DFT results

rynersonite (calcium metatantalate) / HSE06+D3 / ion-clamped dielectric constant: 4.27
rock-salt YbS in Fm-3m / r²SCAN+D4 / length of lattice vector a: 5.534 Å; vs observed: a = 5.687 Å (NaCl type, 298 K)
fluorite-type LuH2 in Fm-3m / r²SCAN+D4 / longitudinal velocity of sound: 4.47 km/s / shear wave velocity: 2.70 km/s / θ_D: 406 K; vs observed: Debye temperature = 361 K
cadmium monoantimonide in Pbca, #61 / rVV10 / length of lattice vector a: 6.674 Å / length of lattice vector b: 8.447 Å / unit-cell edge length c: 8.738 Å; vs observed: a = 6.471 Å (286 K, on the paper's own axes)
Cl₃HgTl in Pnma, #62 / B3LYP (remark: it relaxed far from the starting structure) / enthalpy of formation: -0.9 eV per atom
kesterite CZGeS in I-4, #82 / r²SCAN+D3 / enthalpy of formation: -0.6 eV per atom
pyrite-type manganese disulphide / revPBE / average volume per atom: 19 A^3/atom; vs observed: volume = 18.76 Å³/atom (diffraction)
LiIn in Fd-3m / AM05 / bulk elastic modulus: 37 GPa; vs observed: bulk modulus = 39 GPa (NaTl type)
cubic zinc monoselenide / B3LYP / c33: 81.1 GPa / c44: 39.4 GPa / c66: 39.4 GPa; vs observed: C44 = 40.6 GPa (295 K, ultrasonic pulse echo)
A15 triniobium aluminide in Pm-3n, #223 / r²SCAN-L / total magnetic moment per atom: 0.0 μB/atom
Mg48Si34O85(OH)62 in Pm / revPBE+D3 / bulk elastic modulus: 67 GPa
c-boron nitride / vdW-DF2 / enthalpy of formation: -1.1 eV per atom; vs observed: formation enthalpy = -266.1 kJ/mol, or -1.379 eV/atom (cubic (c-BN), 298 K)